Calculated properties

When ilmenite-type zinc tin trioxide [#148] (+1.2% [0001] uniaxial strain) is calculated with WC, the average volume per atom is 11.7 Å³ per atom.

When rhombohedral In4PSb3 [#160] is calculated with DFT-LDA, the average volume per atom is 31.4 Å³ per atom.

We ran r2SCAN meta-GGA on hexagonal YHfPt4Ge2 [#187] and found that its average volume per atom is 17.8 Å³ per atom.

We ran GGA-PBEsol on hexagonal TaInS2 [#187] (-1.2% [0001] uniaxial strain) and found that its average volume per atom is 20.0 Å³ per atom.

When BaAuSeF [P4/nmm] is calculated with HSE06 hybrid DFT, the average volume per atom is 22.2 Å³ per atom.

When GaN (gallium mononitride) (-1.2% [1-100] uniaxial strain) is calculated with GFN1-xTB (tight binding), the average volume per atom is 12.9 Å³ per atom. As measured, unstrained GaN (P63mc) has a volume of 11.52 Å³/atom (diffraction).

We ran mBEEF on alpha-germanium(II) telluride (biaxially strained by -1.6% in the (10-10) plane) and found that its average volume per atom is 25.9 Å³ per atom. As measured, unstrained GeTe (Fm-3m) has a volume of 27.27 Å³/atom (diffraction).

We ran DFT-LDA on tetragonal Y2AgO2 [#139] and found that its average volume per atom is 17.1 Å³ per atom.

We ran r2SCAN meta-GGA on tetragonal W3GeSi2 [#123] and found that its average volume per atom is 14.4 Å³ per atom.

When tetragonal Sr4MgO5 [#139] is calculated with GGA-PBEsol, the average volume per atom is 15.6 Å³ per atom.

We ran r2SCAN meta-GGA on monoclinic Ba2ReH7 [#8] and found that its average volume per atom is 14.4 Å³ per atom.

We ran GGA-PBEsol on Ga8N5P3 [P3m1] and found that its average volume per atom is 14.3 Å³ per atom.